Computed values

| formula | symmetry | system | measured | method | remark | result |
|---|---|---|---|---|---|---|
| Bi<sub>6</sub>GeTe<sub>10</sub> | R-3m | - | - | HSE06 + SOC | - | carrier concentration n = p in the undoped material at 300 K 1.1e+18 cm⁻³; carrier concentration n = p in the undoped material at 600 K 9.1e+18 cm⁻³; carrier concentration n = p in the undoped material at 900 K 2.8e+19 cm⁻³ |
| BaSrMgWO<sub>6</sub> | F-43m | - | - | r2SCAN | - | highest polar longitudinal optical phonon frequency 740 cm^-1 |
| Tl<sub>2</sub>CdGeTe<sub>4</sub> | I-42m | - | - | HSE06 + SOC | - | intrinsic Seebeck coefficient at 300 K -138 uV/K; intrinsic Seebeck coefficient at 600 K -112 uV/K; intrinsic Seebeck coefficient at 900 K -102 uV/K |
| LiBa<sub>4</sub>CuO<sub>4</sub>(CO<sub>3</sub>)<sub>2</sub> | I-42m | - | - | r2SCAN | signs depend on the cell's orientation | second-order non-linear optical coefficient d14 2.75 pm/V |
| Mg2SnS4 | Pnma | holes | - | r2SCAN + SOC | - | S at carrier concentration 1e+18 cm⁻³ and T = 900 K 782 uV/K; S at carrier concentration 1e+19 cm⁻³ and T = 900 K 584 uV/K; S at carrier concentration 1e+20 cm⁻³ and T = 900 K 386 uV/K; S at carrier concentration 1e+21 cm⁻³ and T = 900 K 193 uV/K |
| Sr<sub>3</sub>BiAs | Pmmn | temp. 300 K | - | r2SCAN+rVV10 | - | median free path of the heat carriers 3.4 nm; median speed of heat-carrying phonons 1.3 km/s; κ-weighted median phonon relaxation time 3.1 ps |
| Cu<sub>4</sub>FeGe<sub>2</sub>S<sub>7</sub> | C2 | - | - | r2SCAN and PBEsol+U | - | elastic stiffness constant C<sub>11</sub> 130 GPa; elastic stiffness constant C<sub>12</sub> 67.5 GPa; elastic stiffness constant C<sub>13</sub> 49.5 GPa; elastic stiffness constant C<sub>22</sub> 112 GPa; elastic stiffness constant C<sub>23</sub> 70.2 GPa; elastic stiffness constant C<sub>33</sub> 127 GPa |
| A15 trivanadium silicide | Pm-3n | - | bulk modulus 176 GPa (300 K) | r2SCAN | - | wavenumber shift per unit pressure of the highest-lying mode 3.5 cm-1/GPa; mode Grüneisen parameter γ of the highest optical phonon 2.05; lowest mode Grüneisen parameter γ<sub>i</sub>, excluding modes below 50 cm-1 1.16; bulk modulus of elasticity 205 GPa |